Al2GaInSb4 in P-42m, #111 / HSE / calculated smallest valence-to-conduction band gap at the same k-point 1.110 eV
ramsdellite titanium dioxide in Pnma, #62, at the lattice parameters of ZrO2 / HSE / calculated smallest valence-to-conduction band gap at the same k-point 4.529 eV; vs lab value: unstrained TiO2 (anatase, I41/amd): smallest direct gap 3.98 eV (experiment quoted from earlier work)